Simulation summary

Crystal & Space group & System & Method & Remark & Computed band gap [eV] & measured \\
\hline
AsPO$_{5}$ & Cc, monoclinic & - & HSE06@PBE & - & 4.7 & - \\
Ga$_{7}$N$_{2}$P$_{5}$ & R3m, rhombohedral & +1.5% equibiaxial strain in (0001) & PBE+D2 & - & 0.0 & - \\
ScTaO$_{4}$ (scandium tantalate) & P2$_{1}$/c, monoclinic & -1.2% equibiaxial strain in (001) & optB88-vdW & - & 3.8 & - \\
magnesium cadmium oxide (Mg$_{5}$CdO$_{6}$) & Cm, monoclinic & - & HSE06 & - & 3.7 & - \\
ScBiAl2O6 & R3 & +1.6% uniaxial strain along [0001], other dimensions held & PBE0 & doubtful: the step to a band edge, which was taken from another method's bands, may not hold here & 5.0 & - \\
CrB-type CaSi & Cmcm & -1% uniaxial strain along [010] & r2SCAN & - & 0.0 & - \\
Y$_{2}$O$_{3}$ (yttria) & P2$_{1}$/m, monoclinic & +0.75% equibiaxial strain in (010) & PBE & - & 2.8 & unstrained Y2O3 (Ia-3): band gap 5.6 eV (approximate) \\
yttrium scandium arsenide (YScAs$_{2}$) & P4/mmm, tetragonal & - & HSE06 & - & 0.0 & - \\
CsRbAgAsCl$_{6}$ & F$\bar{4}$3m, cubic & cell parameters taken from CsRbAgSbCl$_{6}$ & PBEsol & - & 1.2 & - \\
wurtzite indium(III) nitride & - & - & r2SCANh & - & 0.6 & band gap 0.7 eV (300 K, direct) \\
scandium indium gallium oxide (Sc$_{2}$InGaO$_{6}$) & P$\bar{3}$m1, trigonal & uniaxial strain ε = +3% along [11$\bar{2}$0] & PBE & - & 2.0 & - \\
tetragonal PbTiO3 & P4mm & +1.6% biaxial strain in the (110) plane, other dimensions held & GW (G₀W₀@PBE) & - & 3.6 & - \\
lutetium lanthanum ruthenium silicide (LuLaRu$_{6}$Si$_{4}$) & P6/mmm, hexagonal & under 1.5 GPa & r2SCAN & - & 0.0 & - \\
L12 AlPt$_{3}$ & - & - & PBE & - & 0.0 & - \\
AlBiFe2O6 & #146 & ε_[0001] = +1.5%, uniaxial & HSE06 & - & 2.7 & - \\
GeZrO$_{3}$ & I4/m, tetragonal & under 0.5 GPa & rev-vdW-DF2 & - & 1.9 & - \\
hexagonal close-packed magnesium metal & - & uniaxial strain ε = +0.75% along [11$\bar{2}$0] & PBE & - & 0.0 & unstrained Mg (P63/mmc): band gap 0 eV (a metal, no gap) \\
PbBr$_{2}$ (lead(II) bromide) & Cmce, orthorhombic & -1% equibiaxial strain in (001) & HSE06 & - & 3.3 & unstrained PbBr2 (Pnma): band gap 4.1 eV (8 K, two-photon excitation spectroscopy) \\
In$_{7}$P$_{4}$As$_{3}$ & Cm, monoclinic & - & HSE06@PBE & - & 0.8 & - \\
Mg2H2GeO5 & Imm2 & - & PBEsol & - & 3.7 & - \\
CdSbScS4 & I-4 & - & mBJ & - & 1.4 & - \\
cubic sodium tantalum oxide & - & - & PW91 & - & 2.3 & NaTaO3 (perovskite): band gap 4.0 eV (approximate value) \\
K$_{2}$Ge$_{2}$Se$_{5}$ & P2$_{1}$/m, monoclinic & +2.25% [001]/[010] shear strain & PBE0 & doubtful: the k-points may have missed a band edge, or a crossing of bands & 3.5 & - \\
wurtzite gallium(III) phosphide & P6$_{3}$mc, hexagonal & +0.75% equibiaxial strain in (0001) & GW (G₀W₀@PBE) & - & 2.0 & GaP (P63mc): band gap 2.19 eV (nanostructure, film, 10 K, photoluminescence excitation) \\
BaWO4 & Cmcm & - & PBEsol & - & 2.0 & - \\
lead tin titanium oxide (Pb$_{2}$SnTi$_{3}$O$_{9}$) & P$\bar{3}$m1, trigonal & - & PBEsol & - & 1.3 & - \\
potassium rubidium bismuth fluoride (K$_{2}$RbBiF$_{6}$) & Fm$\bar{3}$m, cubic & - & r2SCAN & - & 4.7 & - \\
hafnium vanadium aluminum carbide (Hf$_{3}$V$_{3}$Al$_{6}$C$_{10}$) & P$\bar{3}$m1, trigonal & -0.75% equibiaxial strain in (0001) & PBE & - & 0.0 & - \\
In3SbSeTe5 & Cm & - & PBEsol & - & 0.0 & - \\
LiCrRu$_{2}$ intermetallic & Fm$\bar{3}$m, cubic & -0.5% equibiaxial strain in (001) & WC & - & 0.0 & - \\
zirconium titanium oxide (ZrTi$_{3}$O$_{8}$) & C222, orthorhombic & +1.5% equibiaxial strain in (010) & PBE & - & 2.2 & - \\
SiO$_{2}$ (silicon dioxide) & Pna2$_{1}$, orthorhombic & - & r2SCAN & - & 6.2 & SiO2 (phase not stated): band gap 9.0 eV (300 K) \\